compound & symmetry & system & method & remark & result & measured \\
\hline
eta-Hf$_3$N$_2$ & - & +2% uniaxial strain along [0001] & MACE-MPA-0 (machine-learned potential) & - & volume 14 Å³ per atom & - \\
Pt$_4$HfSi$_3$ & Pm & - & PBEsol & - & ρ$_{calc}$ 13.51 g cm⁻³; average nearest-neighbor distance 2.421 angstrom; lattice parameter a 5.555 angstrom; b 3.851 angstrom; c-axis length 6.020 angstrom; ∠(a, c) of the conventional cell 95.33 deg & - \\
LaY$_2$LuO$_6$ & Pm & +4.5% shear strain between [001] and [010] & r2SCAN & - & calculated energy gap 4.5 eV & - \\
ZrNCl & - & nanosheet, +0.75% uniaxial strain in its plane, at right angles to a shortest lattice vector & r2SCAN & - & energy difference ΔE with respect to the unstrained lattice 0.383 meV atom⁻¹; in-plane uniaxial stress (+ tensile, − compressive) 0.967 N/m & - \\
WZ AlAs & - & -3% biaxial strain in the (0001) plane & PBE0 & - & calculated energy gap 2.8 eV & unstrained AlAs (F-43m): band gap 2.16 eV (approximate) \\
TiWO5 & Pmn21 & - & PET-OMAD-S (machine-learned potential) & - & arithmetic mean of the Voigt and Reuss shear moduli 51.17 GPa; Young's modulus E in the Hill approximation 137.7 GPa; Poisson's ratio (Voigt–Reuss–Hill average) 0.345; polycrystalline longitudinal elastic wave velocity v$_l$ 6.190 km/s; v$_t$ (polycrystal) 3.008 km/s; Debye temperature derived from elastic moduli 427.1 K & - \\
WO$_3$ & Cmcm & +4.5% shear strain between [001] and [100] & r2SCAN & - & calculated energy gap 1.7 eV & unstrained WO3 (P21/c): band gap 2.76 eV \\
AlTaN$_2$O & Fmmm & - & PBE & doubtful & average DOS within approximately ±0.2 eV of the Fermi level 0.042 states/eV per atom & - \\
FePt$_2$ & I4/mmm & on the lattice of FeNi2 & PW91 & - & average DOS within approximately ±0.2 eV of the Fermi level 0.999 states/eV per atom; avg. Fermi velocity v$_F$ 4.369 10⁵ m/s; near-E$_F$ spin polarization 22.50 %; max. atomic spin moment m$_s$ 2.086 μB & - \\
Mn$_3$FeP$_4$O$_{16}$ & Pm & - & PBE+U & - & volume 12 Å³ per atom & - \\
ZnCl$_2$ & R$\bar{3}$m & - & PBE0 & - & calculated smallest direct gap 6.564 eV & - \\
stannite Cu2MnSnS4 & I-42m & - & PBEsol & - & magnetic moment per atom 0.6 μB/atom & saturation moment per atom 0.5875 μB (in a saturating field, 1.4 K, vibrating-sample magnetometry) \\
SnSi$_3$O$_8$ & Immm & - & PBEsol & - & electron effective mass 0.34 mₑ & - \\
La3YFe4O12 & Im-3m & - & LDA & - & average DOS within approximately ±0.4 eV of the Fermi level 0.518 states/eV per atom; near-E$_F$ spin polarization -67.28 %; max. atomic spin moment m$_s$ 2.212 μB & - \\
Ni$_3$PdGe$_4$ & Pm & +4.5% shear strain between [001] and [010] & LAK & - & average DOS within approximately ±0.2 eV of the Fermi level 0.301 states/eV per atom & - \\
NaTaSeS & P$\bar{6}$m2 & - & PET-OMAD-S+D3(BJ) (machine-learned potential) & - & lowest optical-branch frequency at the BZ center (negative for an imaginary mode) 42.74 cm-1 & - \\
Ag3Au2InSn2 & Pm & -1.6% uniaxial strain along [001] & WC & - & average DOS within approximately ±0.2 eV of the Fermi level 0.310 states/eV per atom & - \\
SrCa$_6$Si & P4/mmm & - & PBEsol & - & calculated energy gap 0.0 eV & - \\
WSbI & P$\bar{6}$m2 & - & r²SCAN+rVV10 & - & DOS(E$_F$) 0.824 states/eV per atom & - \\
MgMnSeTe & Pmm2 & - & r2SCAN & not the ground state & volume 29 Å³ per atom & - \\
ZrO$_2$ & P4$_2$/nmc & -0.8% uniaxial strain along [100] & HSE06@PBE & - & calculated smallest direct gap 6.176 eV & ZrO2 (tetragonal, P42/nmc): smallest direct gap 5.87 eV (film, nanostructure, 5 nm layers in Al2O3 nanolaminate, Al2O3 absorption subtracted, optical transmission and reflection) \\
ThNiSn & F$\bar{4}$3m & - & PBEsol & - & arithmetic mean of the Voigt and Reuss shear moduli 52.22 GPa; Young's modulus E in the Hill approximation 135.2 GPa; elastic stiffness c11 233.6 GPa; elastic stiffness c12 47.60 GPa; elastic stiffness c44 34.77 GPa & - \\
LaYLu2O6 & P4/mmm & at 1.5 GPa & r2SCAN & - & lattice parameter a 4.190 angstrom; c-axis length 8.378 angstrom; ρ$_{calc}$ 7.605 g cm⁻³; average nearest-neighbor distance 2.261 angstrom; average of the 6 shortest interatomic distances from the Lu site 2.095 angstrom & - \\
LaBiAl$_2$O$_6$ & P$\bar{3}$m1 & on the lattice of LaYAl2O6 & PBEsol & - & electron effective mass 0.46 mₑ & - \\
AuScBr$_4$ & C2/m & - & PBE0 & - & calculated smallest direct gap 2.616 eV & - \\
IrCoNiSi$_6$ & P3m1 & at 4.5 GPa & PBEsol & - & lattice parameter a 3.819 angstrom; c-axis length 9.425 angstrom; ρ$_{calc}$ 6.674 g cm⁻³; average nearest-neighbor distance 2.296 angstrom; average of the 8 shortest interatomic distances from the Ir site 2.415 angstrom & - \\
Cu$_2$WS$_2$Se$_2$ & - & nanosheet, -1.6% biaxial strain in its plane & LDA & doubtful & valence band maximum below the vacuum level 5.7 eV & - \\
FeZnTe$_2$ & P$\bar{4}$m2 & +3.6% biaxial strain in the (001) plane, other dimensions held & rev-vdW-DF2 & - & average nearest-neighbor distance 2.677 angstrom; shortest bond length from Te to its first coordination sphere 2.677 angstrom; d$_{max}$ from Te to its first coordination shell 2.677 angstrom & - \\
2H-ZnS & - & -2.4% biaxial strain in the (0001) plane & PBEsol & without LO-TO splitting & highest Γ-point phonon frequency 346 cm-1 & unstrained ZnS (F-43m): highest zone-centre phonon 277 cm⁻¹ (Raman scattering at room temperature) \\
ScAlO3 & R-3c & - & PBE & - & directionally averaged hole effective mass (harmonic mean) 0.931 mₑ & - \\
Ru$_5$Ni$_3$ & Im$\bar{3}$m & - & r²SCAN+rVV10 & doubtful & volume 13 Å³ per atom & - \\
MnNiCoPd & P4mm & - & WC & - & magnetic moment per atom 1.6 μB/atom & - \\